{"formula": "BaRuAs", "sg": "P4/nmm", "xc": "r2SCAN+D3(BJ)", "electronic density of states near the Fermi level (within about 0.2 eV) [states/eV per atom]": 0.622}
{"formula": "BaZn₂SiSn", "sg": "I4mm", "case": "lattice fixed to that of BaZn₂AlSn", "xc": "PBEsol", "electronic density of states near the Fermi level (within about 0.2 eV) [states/eV per atom]": 0.267, "ħω_p (directional average) [eV]": 3.526, "intraband plasma frequency ω_p (E ∥ ab) [eV]": 3.909, "c-axis Drude plasma frequency [eV]": 2.595, "⟨ρλ⟩ (orientational average) [10⁻¹⁶ Ω m²]": 30.46, "ρλ figure of merit for basal-plane transport [10⁻¹⁶ Ω m²]": 25.61}
{"formula": "Zn₃Ru", "sg": "P6₃/mmc", "xc": "PBEsol", "electronic density of states near the Fermi level (within about 0.2 eV) [states/eV per atom]": 0.417, "Hill shear modulus [GPa]": 56.31, "E_VRH [GPa]": 150.9, "elastic modulus C11 [GPa]": 247.5, "elastic modulus C12 [GPa]": 120.4, "elastic modulus C13 [GPa]": 102.3}
{"formula": "Y3CoAl3Si2", "sg": "P-62m", "xc": "LDA", "electronic density of states near the Fermi level (within about 0.2 eV) [states/eV per atom]": 0.288}
{"formula": "Sn₂Ge₄SiC", "sg": "Fmm2", "case": "[001] axis strained uniaxially by +0.8%", "xc": "PBEsol", "electronic density of states near the Fermi level (within about 0.2 eV) [states/eV per atom]": 0.054, "E(ε) − E(0) [meV per atom]": 0.385, "uniaxial stress σ (positive in tension) [GPa]": 0.703}
{"formula": "V6RuMo", "sg": "P4/mmm", "xc": "r²SCAN", "electronic density of states near the Fermi level (within about 0.2 eV) [states/eV per atom]": 0.971}
{"formula": "MnO₂", "sg": "Pnnm", "xc": "LDA", "electronic density of states near the Fermi level (within about 0.2 eV) [states/eV per atom]": 0.249, "max. atomic spin moment m_s [Bohr magnetons]": 2.579, "observed": "MnO2 (P42/mnm): ordered moment 2.34 μB (for Mn)"}
{"formula": "BaAgI5Br", "sg": "P1", "xc": "LDA", "remark": "doubtful: the average over energy may be far from the value at the Fermi level itself, and can even change the other way", "electronic density of states near the Fermi level (within about 0.2 eV) [states/eV per atom]": 0.526}
{"formula": "TaRh2Cu", "sg": "Fm-3m", "xc": "HSE06", "electronic density of states near the Fermi level (within about 0.2 eV) [states/eV per atom]": 0.183, "Fermi-surface average of v_F [10⁵ m/s]": 5.661}
{"formula": "La₂PtAuZn₄", "sg": "Amm2", "xc": "r2SCAN+SOC", "electronic density of states near the Fermi level (within about 0.2 eV) [states/eV per atom]": 0.522}
{"formula": "CoIrAg", "sg": "I4mm", "xc": "BEEF-vdW", "electronic density of states near the Fermi level (within about 0.2 eV) [states/eV per atom]": 1.122, "Fermi-surface average of v_F [10⁵ m/s]": 3.005, "spin polarization near E_F [%]": -21.44, "max. atomic spin moment m_s [Bohr magnetons]": 1.735}
{"formula": "PdZn5", "sg": "P-62m", "xc": "HSE03", "electronic density of states near the Fermi level (within about 0.2 eV) [states/eV per atom]": 0.233}